Computed values

WNb11 (No. 71), at 20 GPa by HISS => average volume per atom 16.2 A^3/atom
C22H18N4O6S2 (No. 14), +1% uniaxial strain along [100] by rVV10 => average volume per atom 9.8 A^3/atom [expt.: unstrained C22H18N4O6S2 (P21/c): volume = 9.99 Å³/atom (123 K, diffraction)]
Au2ZnIn3 (Pn-3m) by optB88-vdW => average volume per atom 23.5 A^3/atom
YTaPb (P4/nmm) by DFT-HSE06 => average volume per atom 24.3 A^3/atom
SnCa2O4 (No. 55), -1.5% biaxial strain in the (010) plane by PET-MAD-S 1.6 (machine-learned potential) => average volume per atom 12.8 A^3/atom [expt.: unstrained SnCa2O4 (Pbam): volume = 13.02 Å³/atom (diffraction)]
Hf5Ti2N3 (R-3m) by PET-OMat-S (machine-learned potential) => average volume per atom 15.4 A^3/atom
SiGa (I-4m2) by DFT-PBEsol => average volume per atom 16.8 A^3/atom
C10H8 (P21/c), at 1.5 GPa by r2SCAN+D3(BJ) => average volume per atom 8.3 A^3/atom [expt.: C10H8 (P21/c) at ambient pressure: volume = 9.51 Å³/atom (293 K, diffraction)]
Co3V (No. 221), +3% biaxial strain in the (111) plane by DFT-PBEsol => average volume per atom 11.0 A^3/atom [expt.: unstrained Co3V (P6/mmm): volume = 11.21 Å³/atom (diffraction)]
Ba4SnGeBi4 (No. 8), -1.2% biaxial strain in the (010) plane by PET-OMat-S (machine-learned potential) => average volume per atom 39.0 A^3/atom
AgNCO (No. 11), at 4.5 GPa by r2SCAN+D3(BJ) => average volume per atom 12.5 A^3/atom [expt.: AgNCO (P21/m) at ambient pressure: volume = 14.89 Å³/atom (diffraction)]
Co5Rh4 (No. 139) by DFT-PBEsol => average volume per atom 11.9 A^3/atom
WCo (No. 221) by EAM (force field) (remark: not the ground state) => average volume per atom 13.8 A^3/atom
Hf2NbSi2Ge (Cmmm) by PET-MAD-S 1.6 (machine-learned potential) => average volume per atom 17.2 A^3/atom
ZrRb2ClBr5 (No. 107) by PET-OMAD-S (machine-learned potential) => average volume per atom 32.6 A^3/atom
Pb3STeSe (No. 12), +1.2% biaxial strain in the (100) plane by r2SCAN+rVV10 => average volume per atom 30.0 A^3/atom